Simulation summary

SiO2 [P6222] by DFT-r2SCAN → volume 13.7 Å³/atom [expt.: volume = 13.23 Å³/atom (diffraction)]
TlAl7P8S32 [P-4] by HSE06+D3 → volume 21.5 Å³/atom
LaMo6O12 [I4/m, no. 87] by DFT-HSE06 → volume 11.1 Å³/atom
AlIn3Rh4 [P2/m, no. 10] by DFT-r2SCAN → volume 15.7 Å³/atom